Compound & Space group & System & Theory & Remark & Result & observed \\
\hline
Yb$_{2}$Cu$_{3}$Zn$_{8}$Al$_{6}$ & R$\bar{3}$m, No. 166 & - & r²SCAN & - & net magnetization 0.00 Bohr magnetons per atom & - \\
pyrochlore yttrium zirconate & - & - & r²SCAN & - & electronic dielectric permittivity ε$_{el}$ (r2SCAN meta-GGA) 4.37 & - \\
Ba$_{2}$ZnN$_{2}$ & I4/mmm, No. 139 & - & HSE & - & net magnetization 0.00 Bohr magnetons per atom & - \\
Y$_{6}$Sc$_{7}$Te$_{14}$ & R$\bar{3}$, No. 148 & wavelength: 633, thickness: 10 & r²SCAN, for the best-conducting or the mean polarisation & above a zero of ε1 at 1.84 eV that is too damped to count & energy of the first plasmon for the polarisation of highest conductivity or averaged over polarisations 16.17 eV & - \\
hafnium monoboride & R$\bar{3}$m, No. 166 & spin-orbit: if heavy & the bands' velocities (r²SCAN, with PBEsol's spin-orbit correction) & - & bare plasma frequency from the r2SCAN functional, after any correction for spin-orbit effects 4.02 eV & - \\
Pb4MgSeS4 & P3m1 & - & r²SCAN+rVV10 & - & compression modulus 49 GPa & - \\
Mg4Ga2SiB2 & P-6m2 & - & r²SCAN & - & ΔH$_{f}$ -0.03 eV atom⁻¹ & - \\
KCo$_{2}$Sb$_{2}$ & I4/mmm, No. 139 & - & r²SCAN & - & net magnetization 0.00 Bohr magnetons per atom & - \\
LaPd & Pm-3m & - & r²SCAN & - & compression modulus 74 GPa & - \\
MoO$_{2}$F & P3$_{1}$21, No. 152 & - & r²SCAN+rVV10 & - & net magnetization 0.00 Bohr magnetons per atom & - \\
Be$_{2}$NiSiSe$_{4}$ & I$\bar{4}$, No. 82 & - & r²SCAN & - & ΔH$_{f}$ -0.47 eV atom⁻¹ & - \\
BaLaThCu$_{3}$Bi$_{4}$ & Cc, No. 9 & temperature: 300, bands: hse06, carriers: holes, doping: 19 & perturbation theory (r²SCAN) & - & high-frequency dielectric constant ε$_{∞}$ used in the AMSET calculation 25.9 & - \\
K$_{2}$Ge$_{2}$Se$_{3}$ (201) surface & C2/m, No. 12 & - & r²SCAN+rVV10 & - & surface energy σ 0.29 J/m² & - \\
Y$_{3}$SbTe$_{6}$ & C2/m, No. 12 & - & r²SCAN & - & electronic dielectric constant 10.87 & - \\
Na2YSbO & P4/mmm & - & r²SCAN & - & net magnetization 0.00 Bohr magnetons per atom & - \\
Eu2SiO4 & P21/c & temperature: 300 & Boltzmann equation in r²SCAN & - & r2SCAN average phonon linewidth-to-frequency ratio at 300 K 3.4 %; wave-like tunneling fraction of the lattice thermal conductivity at 300 K from the Boltzmann transport equation with r2SCAN 18.00 % & - \\
kyanite (Al$_{2}$SiO$_{5}$) & - & - & r²SCAN & - & net magnetization 0.00 Bohr magnetons per atom & - \\
Ag$_{3}$CuZnBeSi$_{2}$Se$_{7}$S & P1, No. 1 & - & r²SCAN & - & mass per unit volume 5.18 g/cc; energy relative to the most stable decomposition products 42 meV/atom; cohesive energy 3.47 eV atom⁻¹ & - \\
hexagonal gadolinium oxide & - & - & r²SCAN & - & volume 14.2 Å3/atom & Gd2O3 (Ia-3): volume 15.70 Å³/atom (diffraction) \\
HfSnO$_{4}$ & P2$_{1}$2$_{1}$2, No. 18 & - & r²SCAN & - & G 82 GPa; modulus of elasticity 214 GPa & - \\
copper zinc germanium selenide & I$\bar{4}$, No. 82 & temperature: 300 & Boltzmann equation in r²SCAN & - & lattice thermal conductivity (κ$_{xx}$ + κ$_{yy}$ + κ$_{zz}$)/3 at 300 K in r2SCAN 6.4 W m⁻¹ K⁻¹; κ$_{lat}$ along the lowest-conductivity axis (T = 300 K, BTE, r²SCAN) 6.38 W m⁻¹ K⁻¹; κ$_{ph}$ anisotropy ratio (max/min, 300 K, r2SCAN-BTE) 1.01; r2SCAN BTE mode-averaged phonon linewidth normalized by frequency at 300 K 2.18 %; wave-like tunneling fraction of the lattice thermal conductivity at 300 K from the Boltzmann transport equation with r2SCAN 2.02 % & Cu2ZnGeSe4 (phase not stated): thermal conductivity 3.21 W/(m K) (300 K) \\
CsBC5 & P-6m2 & - & HSE & - & calculated direct band gap 0.86 eV; mass per unit volume 3.38 g/cc; energy relative to the most stable decomposition products 43 meV/atom & - \\
Ga$_{2}$Al$_{4}$O$_{9}$ & P$\bar{3}$c1, No. 165 & temperature: 300 & r²SCAN & - & maximum directional lattice thermal conductivity at 300 K from the Boltzmann transport equation with r2SCAN 17.78 W m⁻¹ K⁻¹; isotope-pure κ$_{ph}$ at T = 300 K, averaged over directions (BTE, r2SCAN) 15.82 W m⁻¹ K⁻¹; four-phonon scattering rate of heat-carrying phonons normalized to their total rate at 300 K (Boltzmann equation, r2SCAN functional) 3.0 %; phonon mean-free-path at a normalised accumulated thermal conductivity of 0.5 at 300 K (Peierls–Boltzmann equation, r²SCAN) 82.5 nm; lattice contribution to the thermal conductivity along a at 300 K (Boltzmann transport, r2SCAN functional) 14.58 W m⁻¹ K⁻¹; lattice thermal cond. κ$_{latt}$ ∥ b (T = 300 K, r2SCAN, Boltzmann eq.) 14.58 W m⁻¹ K⁻¹ & - \\
CdIn$_{4}$P$_{4}$Se & R3m, No. 160 & - & r²SCAN+rVV10 & - & ΔH$_{f}$ -0.42 eV atom⁻¹ & - \\
ScNb$_{3}$O$_{6}$ & R32, No. 155 & - & r²SCAN & - & net magnetization 0.00 Bohr magnetons per atom & - \\
LaIr$_{2}$B$_{2}$ (111) surface & Fddd, No. 70 & - & r²SCAN & - & vacuum work function 2.60 eV & - \\
Sr$_{3}$Ga$_{2}$Ge$_{4}$ & P31m, No. 157 & - & r²SCAN & - & compression modulus 51 GPa & - \\
PdScTe (331) surface & F$\bar{4}$3m, No. 216 & - & r²SCAN & - & surface energy σ 0.38 J/m² & - \\
Ra$_{3}$Sc$_{2}$IrO$_{9}$ & P$\bar{3}$m1, No. 164 & - & r²SCAN & - & mass per unit volume 8.14 g/cc; energy relative to the most stable decomposition products -39 meV/atom; cohesive energy 5.77 eV atom⁻¹ & - \\
Y$_{3}$InS$_{2}$ & P6$_{3}$/mmc, No. 194 & element: In, at: M & r²SCAN, harmonic & - & 1D u$_{rms}$(In) at 0 K (r2SCAN) 0.0521 Å; 1D u$_{rms}$(In) at 298 K (r2SCAN) 0.173 Å & - \\
LiMoO$_{3}$ & Cc, No. 9 & - & r²SCAN+U & - & mass per unit volume 4.90 g/cc; energy relative to the most stable decomposition products 91 meV/atom & - \\
Be$_{6}$BC$_{2}$ & Immm, No. 71 & - & r²SCAN & - & ΔH$_{f}$ -0.13 eV atom⁻¹ & - \\